Calculated properties

- antiperovskite InSc3N [Pm-3m], 3 GPa: PET-OMAD-S (machine-learned potential) volume per atom 16.8 Å3/atom; vs observed: InSc3N (Pm-3m) at ambient pressure: volume = 17.60 Å³/atom (diffraction)
- C10H4Br4N2 [Cc], 2 GPa: r²SCAN+D3(BJ) volume per atom 13.4 Å3/atom; vs observed: C10H4Br4N2 (Cc) at ambient pressure: volume = 15.21 Å³/atom (110 K, diffraction)
- hexagonal SnFe3: SevenNet-0 (machine-learned potential) volume per atom 13.9 Å3/atom; vs observed: volume = 13.98 Å³/atom (diffraction)
- C8H4F2O2 [C2/c]: rVV10 volume per atom 11.5 Å3/atom